Calculated properties

Calculations on Cd3STe2 [Imm2] with PBEsol+D4+SOC (remark: without LO-TO splitting) yield a highest phonon wavenumber at q = 0 (without LO–TO splitting) of 273 1/cm.

Calculations on LaNaTe2 [R-3m] with rev-vdW-DF2 yield a ΔE_f of -1.41 eV per atom.

With PBEsol, we obtain for Ba2LaTaO6 [R-3] (-2.4% biaxial strain in the (10-10) plane) a wavenumber of the lowest-lying optical phonon at the Brillouin zone centre (negative if imaginary) of 78.18 1/cm.

With DSH, we obtain for B3N2P [I-4m2] (under 12 GPa pressure) a computed band-gap energy of 2.20 eV.

With r2SCAN+rVV10, we obtain for Sb2ScAlO6 [R3m] a ΔE_f of -2.45 eV per atom.

Calculations on ZnHg2CdTe4 [P-4m2] with r2SCAN+rVV10+SOC yield a ΔE_f of -0.34 eV per atom.

Calculations on SnTaTi2 [Ama2] with PBEsol (remark: without LO-TO splitting) yield a highest phonon wavenumber at q = 0 (without LO–TO splitting) of 294 1/cm.

With BEEF-vdW, we obtain for In2BaSe4 [I422] an elastic stiffness constant C33 of 65.73 GPa, an elastic stiffness constant C44 of 12.55 GPa, a highest zone-center phonon frequency of the computed cell of 224.4 1/cm, a VRH Poisson's ratio of 0.253, a longitudinal sound velocity v_l (polycrystalline) of 2.879 km s⁻¹ and an isotropic aggregate V_S of 1.655 km s⁻¹.

Calculations on Pb2SnTa3Se6 [P-62m] with HSE06 yield a density of states N(E) averaged over approximately E_F ± 0.4 eV of 0.351 states/eV per atom, a Voigt–Reuss–Hill shear modulus of 25.43 GPa, a Hill-averaged Young's modulus of 67.12 GPa, a highest zone-center phonon frequency of the computed cell of 285.1 1/cm, an energy of mixing ΔE_mix (reference states: TaSnSe2 and TaPbSe2, both in space group P-6m2) of 1.501 meV atom⁻¹ and a VRH Poisson's ratio of 0.320.

With HSE06, we obtain for Zn2MgO3 [P3m1] (under biaxial strain of +3% in the (0001) plane, other dimensions fixed) a computed E_g^dir of 2.682 eV. When Zn2MgO3 (alloy, P63mc) is measured, the band gap is 3.99 eV (film, optical transmission).

With HSE06, we obtain for Hf3VN4 [Pmmm] a density of states N(E) averaged over approximately E_F ± 0.2 eV of 0.182 states/eV per atom, a spin polarization around the Fermi energy of -13.64 % and a maximum local spin moment of 2.104 μB.

With RPA@r2SCAN, we obtain for TeSe2 [Cmmm] a ΔE (vs. C2 phase) of 151.8 meV atom⁻¹.

Calculations on Ba2CrSbO6 [Fm-3m] (+1.5% biaxial strain in the (111) plane) with r2SCAN (remark: without LO-TO splitting) yield a highest phonon wavenumber at q = 0 (without LO–TO splitting) of 717 1/cm.

Calculations on Ni3In [Pm-3m] with MACE-MPA-0 (machine-learned potential) (remark: without LO-TO splitting) yield a highest phonon wavenumber at q = 0 (without LO–TO splitting) of 231 1/cm.

With HSE06, we obtain for ZnNiLaGe [R3m] a computed band-gap energy of 0.00 eV.

With vdW-DF-cx, we obtain for CuAg5 [Pmmm] (remark: doubtful: it includes the strain energy of another functional's geometry) a ΔE_f of 0.05 eV per atom.